optB88-vdW gives WTi4Ge3(1 0 1) (space group I4/mcm, no. 140) (11.3 Å thick layer) a density of states within about 0.2 eV of the Fermi level of 0.939 states/eV per atom.
PBEsol gives MgNi6As4 (space group P-6m2) a volume of 13 Å³ per atom.
HSE06+D3(BJ) predicts that a neutral Mo vacancy in TiMo2NbS8 (space group Imm2) (24-atom cell) (remark: doubtful: the cell, or its vacuum, may be too small for this result) has a density of states within about 0.4 eV of the Fermi level of 0.176 states/eV per atom, a spin polarisation near the Fermi level of -2.31 % and a net spin moment of the cell of 2.643 μB.
HSE06 predicts that Cd5ZnO6 (space group P31m, no. 157) has a computed band gap of 1.2 eV. Measurements on Cd5ZnO6 (alloy, Fm-3m) find an optical gap of 2.88 eV (film, optical absorption).
HSE03 predicts that Sn7Ge4Si (space group P3m1, no. 156) has a density of states within about 0.4 eV of the Fermi level of 0.075 states/eV per atom.
PBEsol predicts that AlV3 (space group Cmmm, no. 65) has a volume of 13 Å³ per atom.
LDA predicts that Pd_{Y} in fergusonite yttrium tantalate (space group C2/c, no. 15) (sublattice concentration 1/4) has a net spin moment of the cell of 1 μB and a largest spin moment on one atom of 0.557 μB.
PET-MAD-S 1.6 (machine-learned potential) predicts that Ca2TeF2 (space group Fmmm, no. 69) has a shear modulus (Hill average) of 34.64 GPa, a Young's modulus (Hill average) of 86.48 GPa, a Poisson's ratio (Hill average) of 0.248, a longitudinal speed of sound in a polycrystal of 4.987 km/s, a transverse speed of sound in a polycrystal of 2.886 km/s and an elastic Debye temperature of 353.6 K.
HSE06 gives Zn5Cu4Ag(1 1 0) (space group P4/mmm, no. 123) (4.0 Å thick layer) a computed band gap of 0.0 eV.
MACE-MPA-0 (machine-learned potential) gives Ni2Pt4CoFe (space group I4/mmm, no. 139) a shear modulus (Hill average) of 87.89 GPa, a Young's modulus (Hill average) of 231.7 GPa, an elastic constant C11 of 316.0 GPa, an elastic constant C12 of 184.7 GPa, an elastic constant C13 of 172.2 GPa and an elastic constant C33 of 245.9 GPa.
PBEsol gives Mn11Si5 (space group Pm-3m, no. 221) (remark: doubtful) a density of states within about 0.4 eV of the Fermi level of 1.003 states/eV per atom, a spin polarisation near the Fermi level of 54.70 % and a largest spin moment on one atom of 2.182 μB.
HSE06 predicts that CuScSe2(11-20) (space group P3m1, no. 156) (3.9 Å thick layer) has an electron affinity of 3.5 eV.